We ran r2SCAN on orthorhombic Ba$_2$Au$_3$Al (space group Pmm2, no. 25) and found that its volume is 28 Å^3/atom.
When trigonal BiAlAsO$_6$ (space group P$\bar{3}$1c, no. 163) is calculated with r2SCAN, the volume is 11 Å^3/atom.
We ran r2SCAN on cubic LaPt$_4$Bi (space group F$\bar{4}$3m, no. 216) and found that its volume is 20 Å^3/atom.
When Fr2RbPbF6 (space group Fm-3m) is calculated with r2SCAN, the volume is 24 Å^3/atom.
We ran r2SCAN on tetragonal Sc$_5$CoIr$_4$ (space group P4/mmm, no. 123) and found that its volume is 16 Å^3/atom.
We ran r2SCAN on hexagonal PrRhIn (space group P$\bar{6}$2m, no. 189) and found that its volume is 23 Å^3/atom.
We ran r2SCAN+rVV10 on rhombohedral K$_2$Hf(OH)$_6$ (space group R$\bar{3}$, no. 148) and found that its volume is 10 Å^3/atom.
We ran r2SCAN on Co5InSe8 (space group C2/m) and found that its volume is 19 Å^3/atom.
When triclinic CuCdCl$_4$·4H$_2$O (space group P$\bar{1}$, no. 2) is calculated with r2SCAN+U+rVV10, the volume is 12 Å^3/atom. In the lab, it shows a volume of 12.84 Å³/atom (299 K, diffraction).
When LiTlSnBr4 (space group P21/m) is calculated with r2SCAN+rVV10, the volume is 30 Å^3/atom.
When trigonal LaNdCu2O4 (space group No. 164) is calculated with r2SCAN, the volume is 18 Å^3/atom.
We ran r2SCAN on Nd3Co11B4 (space group P6/mmm) and found that its volume is 12 Å^3/atom. Experimentally, it has a volume of 12.37 Å³/atom (diffraction).
We ran r2SCAN+U+rVV10 on monoclinic InTiVI$_6$ (space group C2, no. 5) and found that its volume is 38 Å^3/atom.
We ran r2SCAN+rVV10 on SrSc2Se4 (space group P2/m) and found that its volume is 27 Å^3/atom.
We ran r2SCAN on monoclinic AgAuS$_4$ (space group P2/c, no. 13) and found that its volume is 21 Å^3/atom.
When Zr4Ge2CN (space group P-3m1) is calculated with r2SCAN, the volume is 16 Å^3/atom.